[DFT-PBEsol] hexagonal tantalum diboride: bulk modulus B = 320 GPa; vs experiment: bulk modulus = 336.3 GPa (AlB2-type hexagonal, powder, equation of state from high-pressure X-ray diffraction)